DFT results

- Fe2CoNiB4 (Pm): r2SCAN meta-GGA (remark: doubtful) magnetization M 0.29 μ_B/atom
- FeCo (Pm-3m), on the lattice of TiCo: SCAN magnetization M 2.47 μ_B/atom; vs experimental value: unstrained FeCo (Pm-3m): saturation moment per atom = 2.42 μB (ordered alloy)
- vanadium selenide VSe2 (P-3m1): MS2 (remark: not the ground state) magnetization M 0.33 μ_B/atom
- RuRhCo2 (P3m1), +0.75% biaxial strain in the (0001) plane: DFT (PBEsol) magnetization M 0.75 μ_B/atom
- ordered Ru2Si0.25Ge0.75 (P-6m2): DFT (PBEsol) magnetization M 0.25 μ_B/atom
- intermetallic NbWCo6 (P-6m2), spins alternating (0001) planes: DFT-LDA magnetization M 0.00 μ_B/atom
- HfWFe2 (Pmmm), on the lattice of HfWRu2: WC magnetization M 0.65 μ_B/atom
- CoCu (P4/nmm): DFT (PBE) magnetization M 0.75 μ_B/atom
- intermetallic Fe2RhCo (Cmcm): DFT (PBE) magnetization M 2.14 μ_B/atom
- intermetallic MnCo3 (Cmmm): r2SCAN meta-GGA magnetization M 2.22 μ_B/atom; vs experimental value: Co0.75Mn0.25 (alloy, Fm-3m): saturation moment per atom = 0.5 μB (magnetisation)
- Br2 Co1 Cr1 S2, 2D slab: DFT (PBEsol) magnetization M 0.49 μ_B/atom
- intermetallic PdNi (P4/nmm): DFT (PBE) magnetization M 0.46 μ_B/atom
- Co (Fm-3m): revPBE magnetization M 1.69 μ_B/atom; vs experimental value: saturation moment per atom = 1.7 μB (fcc, bulk phase value)
- intermetallic AgAl2NbCo8 (P3m1): DFT (PBEsol) magnetization M 0.61 μ_B/atom
- titanium niobium vanadium oxide Ti2NbVO8 (Cmm2), at 3 GPa: r2SCAN meta-GGA magnetization M 0.17 μ_B/atom
- sodium cobalt aluminum oxide Na4CoAl2O6 (Pnnm): r2SCAN meta-GGA magnetization M 0.23 μ_B/atom
- VAsCl (Amm2), -1.5% biaxial strain in the (100) plane: PBE+D3(BJ) magnetization M 0.02 μ_B/atom
- intermetallic Sr2EuIn7 (Cmcm): PBE+U magnetization M 0.00 μ_B/atom
- FeGeSiO6 (P2): DFT-LDA magnetization M 0.44 μ_B/atom
- intermetallic IrCo2NiAl4 (Pmmm): r2SCAN meta-GGA magnetization M 0.16 μ_B/atom
- intermetallic FeIrMn2 (Fm-3m), +1% uniaxial strain along [001], other dimensions held: MS2 magnetization M 1.76 μ_B/atom
- intermetallic FeCo2Cu (P4/mmm): r2SCAN meta-GGA magnetization M 1.59 μ_B/atom
- intermetallic MnCoPdNi (Pmmm): PW91 magnetization M 1.49 μ_B/atom
- lanthanum cobalt fluoride LaCoF6 (P42/mcm): r2SCAN meta-GGA magnetization M 0.50 μ_B/atom